Computed values

Al5 P3 Sb2 [R3m] was studied in PET-MAD-S 1.6 (machine-learned potential) (remark: without LO-TO splitting), where its highest zone-center phonon frequency equals 438 cm⁻¹.
Ca1 F1 N1 Sr1 [R3m] (+1% (0001) biaxial strain, out-of-plane dimension fixed) was studied in GGA-PBEsol, where its lowest optical phonon at the zone centre (negative if imaginary) equals 113.8 cm⁻¹, its mean electronic relative permittivity equals 4.614 and its long-wavelength refractive index (mean over directions) equals 2.148.
Within PET-OMat-S+D3(BJ) (machine-learned potential), Al4 S1 Se3 [P3m1] is found to have an elastic constant C11 of 91.12 GPa, an elastic constant C12 of 29.63 GPa, an elastic constant C13 of 9.01 GPa, an elastic constant C33 of 30.73 GPa and an elastic constant C44 of -4.99 GPa.
Within GGA-PBE, Hf1 Mo1 N2 [P-6m2] is found to have a lattice constant a of 2.981 Å, a lattice constant c of 11.48 Å, a density of 11.37 g/cm³, a mean distance to the nearest neighbour of 2.234 Å, a shortest distance from Hf to its first shell of neighbours of 2.259 Å and a longest distance from Hf to its first shell of neighbours of 2.268 Å.
Ge1 O4 Sn1 [Cmmm] (+1.6% uniaxial strain parallel to [100]) was studied in LDA, where its lowest optical phonon at the zone centre (negative if imaginary) equals 124.8 cm⁻¹.
Within PET-OMAD-S (machine-learned potential), Al1 Ga3 P4 [P-43m] is found to have a lowest optical phonon at the zone centre (negative if imaginary) of 92.57 cm⁻¹.
Ge1 O7 Si2 Zn1 [C2] was studied in rigid-ion Morse (force field) (remark: without LO-TO splitting), where its highest zone-center phonon frequency equals 978 cm⁻¹.
Cd1 Mg2 Se4 Zn1 [P4/mmm] was studied in RPBE (remark: doubtful), where its density of states within about 0.2 eV of the Fermi level equals 0.098 states/eV per atom.
rhodochrosite (manganese carbonate) (biaxially strained by -3% in the (0001) plane) was studied in GGA-PBE, where its strain normal to the (0001) plane equals 3.521 %.
In1 O3 P1 [R3m] was studied in rev-vdW-DF2, where its lowest optical phonon at the zone centre (negative if imaginary) equals 64.46 cm⁻¹.
Within GGA-PBEsol, Nb2TiVSe8 [C2/m] (+1.5% biaxial strain in the (001) plane, other dimensions held) is found to have a net magnetic moment of 0.2 μB per atom.
Within r²SCAN, Ge1 Hf1 Si7 Ti7 [Pm] (under an applied pressure of 4.5 GPa) is found to have a volume of 15 Å³ per atom.
Within r2SCAN+SOC, Ta1 Zr1 [Cmmm] is found to have a formation energy of 0.2 eV per atom.
Within PET-OMat-S (machine-learned potential), half-Heusler NiFeSb (remark: not the ground state) is found to have a volume of 17 Å³ per atom.
V2H [C222] (-0.8% biaxial strain in the (100) plane) was studied in PET-MAD-S 1.6 (machine-learned potential), where its energy relative to the unstrained cell equals 0.980 meV/atom and its mean in-plane stress, positive in tension equals -1.952 GPa.
Within CHGNet 0.3.0 (machine-learned potential), Cu2 O4 Zn1 [I4_1/amd] (biaxially strained by +2% in the (110) plane) is found to have a volume of 12 Å³ per atom.
Co1 Cu5 Sn6 [R-3] (biaxially strained by -1.5% in the (0001) plane) was studied in GGA-PBE, where its strain normal to the (0001) plane equals 1.295 %.
Y2O3 [P21/m] was studied in r²SCAN, where its volume equals 14 Å³ per atom. Experimentally, Y2O3 (Ia-3) has a volume of 14.87 Å³/atom (diffraction).
Within PBE+D3, a 2D slab of Bi1 F2 N2 Sb1 (cell parameters taken from BiAsN2F2) is found to have a computed smallest direct gap of 1.638 eV.
Within LDA, Cd3 Mg1 O4 [P3m1] (-1% uniaxial strain parallel to [0001]) (remark: doubtful: the gap is so narrow that the bands may be crossed or inverted) is found to have a computed band gap of 0.1 eV.
Na3VAs2Cl2 [Fmm2] (on the lattice of Na3VP2Cl2) was studied in GGA-PBE, where its hole mass (harmonic mean over directions) equals 0.873 m_e.
Within GGA-PBEsol, HfTi7Si8 [Fmmm] (+3% biaxial strain in the (100) plane, other dimensions held) is found to have a density of states within about 0.4 eV of the Fermi level of 0.626 states/eV per atom, an energy relative to the unstrained cell of 23.24 meV/atom and a mean in-plane stress, positive in tension of 8.290 GPa.
Within r²SCAN, stannite CZTSe (biaxially strained by +2.4% in the (001) plane) is found to have a lattice constant a of 5.827 Å, a lattice constant c of 11.08 Å, a density of 5.536 g/cm³, a mean distance to the nearest neighbour of 2.454 Å, a shortest distance from Zn to its first shell of neighbours of 2.493 Å and a longest distance from Zn to its first shell of neighbours of 2.493 Å. As measured, unstrained Cu2ZnSnSe4 (stannite, I-42m) has a = 5.684, c = 11.353 Å (XRD) and a density of 5.67 g/cm³ (298 K).
Hg3 Mg4 O7 [R-3m] was studied in SevenNet-l3i5 (machine-learned potential), where its lowest optical phonon at the zone centre (negative if imaginary) equals -76.52 cm⁻¹.